{"compound": "Ag2SnWO6", "space_group": "R-3", "method": "DFT (PBEsol)", "electron effective mass [m_e]": 0.59}
{"compound": "Sn3C2Si", "space_group": "P3m1", "method": "DFT-LDA", "formation energy [eV/atom]": 0.49}
{"compound": "TmNiAs", "space_group": "F-43m", "method": "PET-OMat-S (machine-learned potential)", "longitudinal speed of sound in a polycrystal [km/s]": 4.609, "transverse speed of sound in a polycrystal [km/s]": 2.641, "elastic Debye temperature [K]": 331.4}
{"compound": "hexagonal-diamond Ge", "space_group": "P63/mmc", "system": "+1.5% shear strain between [1-100] and [0001]", "method": "PET-OMAD-S (machine-learned potential)", "energy relative to the unstrained cell [meV/atom]": 0.595, "shear stress [GPa]": 0.548}
{"compound": "Li7TaO6", "space_group": "R3", "system": "uniaxial [1-100] strain of -0.75%", "method": "DFT (PBEsol)", "mean transverse strain [%]": 0.209}
{"compound": "HgCd4S3Se2", "space_group": "Cm", "system": "lattice fixed to that of HgZn4S3Se2", "method": "HSE06 hybrid DFT", "calculated smallest direct gap [eV]": 1.422}
{"compound": "Mg2GeZnO4", "space_group": "P4mm", "method": "SevenNet-l3i5 (machine-learned potential)", "volume [Å³/atom]": 12.3}
{"compound": "Sn2SSe3", "system": "ultrathin sheet", "method": "HSE06@PBE", "remark": "doubtful", "ionization potential [eV]": 6.43}
{"compound": "MnSiN2", "space_group": "Pna21", "system": "-0.5% (010) biaxial strain", "method": "DFT (PBEsol)", "magnetic moment [μB/atom]": 0.00}
{"compound": "HfVSiGeTe8", "system": "ultrathin sheet", "method": "PET-OMat-S (machine-learned potential)", "formation energy [eV/atom]": -0.29}
{"compound": "ZrTiSe2Te2", "system": "ultrathin sheet", "method": "HSE06 hybrid DFT", "calculated band gap [eV]": 0.00}
{"compound": "Pd4HfSi", "space_group": "Pmmn", "method": "DFT (PBE)", "density of states within about 0.4 eV of the Fermi level [states/eV per atom]": 0.447}
{"compound": "LiC", "space_group": "Immm", "system": "+2.4% (001) biaxial strain", "method": "GW (G0W0@PBE)", "calculated smallest direct gap [eV]": 5.856}
{"compound": "MoW3", "space_group": "Ama2", "method": "MACE-MPA-0 (machine-learned potential)", "formation energy [eV/atom]": 0.14}
{"compound": "ζ-Nb4C3", "method": "DFT-LDA", "density of states within about 0.2 eV of the Fermi level [states/eV per atom]": 0.388}
{"compound": "SnCdO2", "space_group": "P4mm", "system": "lattice fixed to that of SnZnO2", "method": "PBE+D3(BJ)", "electron effective mass [m_e]": 0.34}
{"compound": "In2AlBZrO6", "space_group": "R3m", "method": "MACE-MPA-0 (machine-learned potential)", "volume [Å³/atom]": 15.8}
{"compound": "Fe3PO4F3", "space_group": "R3", "method": "PBE+U", "lattice constant a [Å]": 12.66, "lattice constant c [Å]": 4.156}
{"compound": "MgZnHf2O6", "space_group": "Pmc21", "method": "DFT-LDA", "electron effective mass [m_e]": 0.42}
{"compound": "TiFe", "space_group": "Pm-3m", "method": "DFT (PBEsol)", "remark": "without LO-TO splitting", "highest zone-center phonon [cm-1]": 252}
{"compound": "ZrSnS4", "space_group": "P2/m", "system": "at 4 GPa", "method": "PBE+D3(BJ)", "density of states within about 0.2 eV of the Fermi level [states/eV per atom]": 0.084}
{"compound": "cinnabar-type HgTe", "system": "+0.75% (0001) biaxial strain", "method": "PET-MAD-S 1.6 (machine-learned potential)", "volume [Å³/atom]": 33.6, "expt.": "unstrained HgTe (F-43m): volume = 33.70 Å³/atom (diffraction)"}
{"compound": "PbSiAs2", "space_group": "R3m", "method": "DFT-LDA", "volume [Å³/atom]": 28.0}
{"compound": "In2PAs", "space_group": "P3m1", "system": "ordering with P3m1 symmetry, 38% of pairs unlike", "method": "DFT (PBEsol)", "volume [Å³/atom]": 26.8}